Simulation summary

r²SCAN gives ordered Hf0.5Ti0.5GeSi [F222, orthorhombic] a formation enthalpy of -0.4 eV per atom.

GGA-PBEsol gives Hf2Ir [I4/mcm] a formation enthalpy of -0.7 eV per atom.

In the lab, Ti2Ga (P63/mmc) shows a formation enthalpy of -117 kJ/mol (give or take 0.015, by high-temperature direct synthesis calorimetry). PET-OMat-S (machine-learned potential) predicts that Ti2Ga [P63/mmc, hexagonal] has a formation enthalpy of -0.4 eV per atom.

PW91 predicts that CuIr3 [Pm-3m] has a formation enthalpy of 0.2 eV per atom.

PW91 gives Ta2CuAl5 [P4/mmm, tetragonal] (remark: doubtful: it includes the strain energy of another functional's geometry) a formation enthalpy of -0.2 eV per atom.

GGA-PBE predicts that InAl2P2As [I-4m2, tetragonal] has a formation enthalpy of -0.4 eV per atom.

GGA-PBEsol gives Sr3CdO4 [Pm-3m, cubic] a formation enthalpy of -2.4 eV per atom.

PET-OMat-S (machine-learned potential) predicts that BaAu2S2 [I4/mmm, tetragonal] has a formation enthalpy of -0.6 eV per atom.

MACE-MPA-0 (machine-learned potential) predicts that MgSnO2 [P-4m2, tetragonal] has a formation enthalpy of -1.8 eV per atom.

GGA-PBEsol gives NbMo [Pm-3m, cubic] a formation enthalpy of -0.1 eV per atom.

r²SCAN predicts that LaAuGe [P63mc, hexagonal] has a formation enthalpy of -1.0 eV per atom.

GGA-PBE gives AgMo3 [P4/mmm, tetragonal] a formation enthalpy of 0.4 eV per atom.

GGA-PBEsol gives RbSnAs [P63mc] a formation enthalpy of -0.4 eV per atom.

As measured, NaN3 (R-3m) has a formation enthalpy of 21.7 kJ/mol (298.15 K). LDA predicts that beta-NaN3 has a formation enthalpy of -0.4 eV per atom.

Experimentally, SnAu5 (ζ′, hcp, R32) has a formation enthalpy of -34.8 kJ/mol. PBE+D3(BJ) predicts that SnAu5 [F-43m, cubic] (remark: doubtful: it includes the strain energy of another functional's geometry) has a formation enthalpy of 0.1 eV per atom.

GGA-PBEsol gives YSc3Sb4 [Pm-3m, cubic] a formation enthalpy of -1.0 eV per atom.

GGA-PBEsol gives ScAlN2 [P4/nmm] a formation enthalpy of -1.6 eV per atom.

r²SCAN predicts that TiRu2Ta [P4/mmm, tetragonal] has a formation enthalpy of -0.6 eV per atom.

LDA gives MgNi2Sn [Fm-3m] a formation enthalpy of -0.3 eV per atom.

As measured, ScAg (Pm-3m) has a formation enthalpy of -52.5 kJ/mol. PET-OMat-S (machine-learned potential) predicts that CsCl-type ScAg has a formation enthalpy of -0.3 eV per atom.

r²SCAN predicts that W3Ru [Pm-3m, cubic] has a formation enthalpy of 0.3 eV per atom.

GGA-PBEsol gives rock salt SrTe a formation enthalpy of -1.7 eV per atom.

Measurements on RbO3Cl (R3m) find a formation enthalpy of -392.46 kJ/mol. SevenNet-l3i5+D3(BJ) (machine-learned potential) gives RbO3Cl [R3m, rhombohedral] a formation enthalpy of -0.8 eV per atom.

GGA-PBEsol predicts that Al3Ag [P4/mmm, tetragonal] has a formation enthalpy of 0.0 eV per atom.